Computed values

Calculations on orthorhombic intermetallic Ta₆MoW₄Ru in Imm2 with MACE-MPA-0 (machine-learned potential) yield a ΔE_f of -0.19 eV per atom.
With DFT-r2SCAN, we obtain for orthorhombic zirconium tantalum carbide (ZrTa₂C) in Cmmm an atomic volume of 16.3 Å³/atom.
Calculations on orthorhombic C₂H₆Br₅SeTa in Cmc2₁ (at 1 GPa) with PET-OMat-S+D3(BJ) (machine-learned potential) (remark: without LO-TO splitting) yield a maximum zone-center phonon frequency (no LO-TO splitting) of 3116 cm-1.
With DFT-PBEsol, we obtain for orthorhombic intermetallic WRh in Amm2 a ΔE_f of -0.07 eV per atom.
As measured, unstrained Bi2O7Sn2 (phase not stated) has an optical gap of 2.79 eV (powder, direct-transition Tauc plot, UV-vis diffuse reflectance). With DD-r²SCANH, we obtain for pyrochlore Bi₂O₇Sn₂ (-1% biaxial strain parallel to (110)) a theoretical bandgap of 4.27 eV.
With SevenNet-0 (machine-learned potential), we obtain for TaWIr6 in P-6m2 an elastic stiffness constant C44 of 75.70 GPa, a ν_VRH of 0.388, a polycrystalline longitudinal elastic wave velocity v_l of 4.581 km/s, a S-wave velocity of the polycrystalline material of 1.960 km/s and an elastic-constant Debye temperature T_D of 267.0 K.
With DD-RSH-CAM, we obtain for triclinic C₂H₁₈CdN₂O₁₂S₂ in P1̄ (-0.8% biaxial strain parallel to (001)) a theoretical lowest direct band-gap energy E_dir of 10.09 eV.
Calculations on tetragonal intermetallic Co₂Pt₃Ni₂ in I4mm (uniaxial strain ∥ [110]: +2.4%, transverse dimensions constant) with EAM (force field) yield an E(ε) − E(0) of 6.218 meV per atom and an applied uniaxial stress (σ > 0 for tension) of 6.487 GPa.
With DFT-PBEsol, we obtain for hexagonal intermetallic ScNi₃Ga₂ in P6₃/mmc (under uniaxial strain of -1% in the [0001] direction) an atomic volume of 13.1 Å³/atom.
Calculations on cubic ordered Ta₀.₆₂₅Nb₀.₃₇₅ in Im3̄m with DFT-HSE06 yield a B_0 of 196 GPa.
In experiments on unstrained Nb3In (Pm-3n), the volume is 18.64 Å³/atom (diffraction). With DFT-PBEsol, we obtain for Nb3In in Pm-3n (-2% biaxial strain in the (001) plane) an atomic volume of 17.8 Å³/atom.
Calculations on MgGa2GeO6 in R3 (on the lattice of MgGa2SnO6) with DFT-r2SCAN yield an orientationally averaged effective hole mass (harmonic average) of 1.960 m₀ and an optical transition energy (median) of 10.06 eV.
With MS0, we obtain for orthorhombic intermetallic Mn₂Mg₅Ga in Pbam a N(E) within ~0.4 eV of E_F of 0.508 states/eV per atom, an electron spin polarization in an energy window around E_F of -32.21 % and a maximum local spin moment of 3.981 Bohr magnetons.
With optB86b-vdW, we obtain for monoclinic intermetallic MoRu₆ in C2/m a N(E) within ~0.2 eV of E_F of 1.094 states/eV per atom.
With DFT-PBEsol, we obtain for orthorhombic intermetallic MnPdCo₃Ni₃ in Amm2 an atomic volume of 11.2 Å³/atom.
With DD-RSH-CAM, we obtain for tetragonal BaBi₂Ca₄P₂Sr in I4mm a theoretical lowest direct band-gap energy E_dir of 1.612 eV.
When Pb2GeSe4 (I-43d) is measured, the band gap is 1.42 eV (optical). With DFT-HSE06, we obtain for Pb2GeSe4 in P21/m a theoretical lowest direct band-gap energy E_dir of 1.475 eV.
With PET-OMat-S (machine-learned potential), we obtain for monoclinic titanium cobalt boride (TiCoB₂) in P2₁/c a lowest zone-center optical phonon frequency (negative if imaginary) of 143.8 cm-1.
Calculations on Mn5B2Ga in I4/mcm with SevenNet-0 (machine-learned potential) yield a B_0 of 173 GPa.
As measured, unstrained NOTa (C2/m) has a volume of 13.51 Å³/atom (diffraction). Calculations on gamma-NOTa (-1.6% biaxial strain parallel to (100)) with MACE-MPA-0 (machine-learned potential) yield an atomic volume of 13.6 Å³/atom.
With WC, we obtain for CaCoGe in P4/nmm (remark: doubtful: it includes the strain energy of another functional's geometry) a ΔE_f of -0.49 eV per atom.
Calculations on Fe9Co2Ni in P4/mmm with DFT-HSE06 yield a S-wave velocity of the polycrystalline material of 3.457 km/s and an elastic-constant Debye temperature T_D of 499.1 K.
Calculations on trigonal F₆H₈P₂Ti in P3̄m1 with DFT-r2SCAN yield a theoretical lowest direct band-gap energy E_dir of 5.795 eV.
With DFT (LDA), we obtain for rhombohedral CN₄Ti₅ in R3̄m an atomic volume of 9.2 Å³/atom.
Experiment gives unstrained Ti2N (I41/amd) a volume of 12.58 Å³/atom (diffraction). With GFN1-xTB (tight binding), we obtain for delta′-Ti2N in I41/amd (+2.4% uniaxial strain along [001]) an atomic volume of 12.3 Å³/atom.
With DFT-PBEsol, we obtain for monoclinic intermetallic Ca₄AgPd₃Zn₂ in C2 a B_0 of 65 GPa.
With DFT-HSE06, we obtain for tetragonal intermetallic Ti₃Cu₂Al in P4/mmm a ΔE_f of -0.12 eV per atom.
Calculations on tetragonal BCuSSe in P4̄ with SCAN+rVV10 yield a theoretical bandgap of 1.83 eV.
In experiments on AgO2Sc (R-3m), the optical gap is 3.8 eV (powder, diffuse reflectance). Calculations on delafossite AgO₂Sc in R3̄m with DFT-PBEsol yield a theoretical bandgap of 2.18 eV.
Calculations on monoclinic Hg₂S₃Sn₄Te₃ in Pm (at 4 GPa) with DFT-HSE06 yield a theoretical lowest direct band-gap energy E_dir of 0.904 eV.
With PBEsol+DMFT, we obtain for tetragonal intermetallic V₂FePt₉ in P4/mmm a maximum PM-phase persistent d-shell moment of 2.889 Bohr magnetons and a largest instantaneous d-electron local moment of 3.019 Bohr magnetons.
With DFT (LDA), we obtain for Hf2TiS6 in P-31m a theoretical lowest direct band-gap energy E_dir of 0.951 eV.